cinnabar-type mercury selenide by r2SCAN+D4 → static dielectric constant 21.2 [experiment: HgSe (phase not stated): static permittivity = 25.6 (298 K, at 10 kHz to 1 MHz)]
RhAsO (P213) by r2SCAN+rVV10 → magnetic moment 0.00 μB/atom
Zr3Zn (P4/mmm) by anisotropic Eliashberg theory in PBEsol → superconducting temperature by anisotropic Eliashberg theory 4.6 K
BaPd2Ge (P63/mmc) by DFT-PBEsol → resistivity at 300 K of a square wire 8 nm wide 19.5 μΩ cm
Li2PtH3 (Immm) by isotropic Eliashberg theory in r2SCAN → superconducting temperature by isotropic Eliashberg theory in r2SCAN 0.1 K
antiperovskite Sr3SbN (Pm-3m), element: Sr by r2SCAN, harmonic → frequency of the lowest optical phonon at the zone's centre by r2SCAN (negative if imaginary) 79 cm⁻¹, highest phonon at Γ without the LO shift by r2SCAN 247 cm⁻¹, lowest phonon among the waves that double the cell (negative if imaginary) by r2SCAN 28 cm⁻¹, most imaginary phonon (negative, or 0 if there is none) by r2SCAN 0 cm⁻¹, top of the phonon spectrum by r2SCAN 420 cm⁻¹, mean phonon frequency by r2SCAN 149 cm⁻¹
SrPtN (P42/mmc) by r2SCAN, from the optical spectrum → plasma energy of the free electrons 4.71 eV
NaLaSe2 (R-3m) by GW (G0W0@r2SCAN) → theoretical band gap 3.44 eV
LiCl (lithium chloride) (P63/mmc) by DFT (r2SCAN) → density 2.11 g/cm³, energy above competing phases 17 meV/atom, cohesive energy 3.49 eV/atom [experiment: LiCl (Fm-3m): cohesive energy = 3.4 eV per atom; LiCl (rock salt, Fm-3m): density = 2.073 g/cm³ (295 K, X-ray density)]
CsBa2H2I3 (P4mm) by DFT (r2SCAN) → theoretical band gap 3.54 eV
Cd2Br5(CN) (Cm) by hybrid DFT (HSE06) → theoretical band gap 2.65 eV
KBaGe3Te (Cmcm) by r2SCAN+rVV10 → density 4.57 g/cm³, energy above competing phases 151 meV/atom, cohesive energy 3.64 eV/atom, states at Fermi level 0.22 per eV per atom
HgCoO2 (P2/m) by r2SCAN+U → volume 14.2 Å³/atom
MgZn2-type ZrRu2 by DFT (r2SCAN) → volume 16.4 Å³/atom [experiment: volume = 16.23 Å³/atom (diffraction)]
Li2PbBi (Fm-3m) by r2SCAN+rVV10 → theoretical band gap 0.00 eV
Mg2RuGe (F-43m) by r2SCAN, for the best-conducting or the mean polarisation (remark: above a zero of ε1 at 1.32 eV that is too damped to count) → energy of the lowest plasmon for the best-conducting or the mean polarisation 17.58 eV
KLiBe2F6 (I41/a) by r2SCAN+rVV10 → magnetic moment 0.00 μB/atom
Ba2HfTiO6 (Fm-3m) by DFT-PBEsol (remark: without LO-TO splitting) → highest zone-center phonon 784 cm-1
SrZnNBr (Cmcm), temperature: 300 by DFT (r2SCAN) → lattice thermal conductivity in its best direction at 300 K by the Boltzmann equation in r2SCAN 11.78 W/(m K), lattice thermal conductivity in r2SCAN at 300 K in the worst direction 2.39 W/(m K), ratio of the lattice thermal conductivity in r2SCAN at 300 K in the best direction to that in the worst 4.9, mean lattice thermal conductivity with one isotope of each element at 300 K by the Boltzmann equation in r2SCAN 6.32 W/(m K), mean width of the phonons, as a share of their frequency, in r2SCAN at 300 K 1.7 %, share of the lattice thermal conductivity that is tunnelling between modes at 300 K by the Boltzmann equation in r2SCAN 2 %
GeNF (P213) by DFT (r2SCAN) → volume 11.4 Å³/atom
Nb2Sb3O8(BO3) (P-1) by DFT (r2SCAN) → formation energy -2.15 eV/atom
V6OsGe (Pm-3) by DFT (r2SCAN) → highest vibration at Γ, without the longitudinal shift 305 cm⁻¹, lowest optical vibration 139 cm⁻¹, root-mean-square frequency of the vibrations 217 cm⁻¹
Na2PtS2 (Cmc21) by r2SCAN+rVV10 → lowest optical vibration at Γ 31 cm⁻¹, highest vibration at Γ, with the longitudinal shift 361 cm⁻¹
Ca2ZnGa2 (Cmcm) by DFT (r2SCAN) → magnetic moment 0.00 μB/atom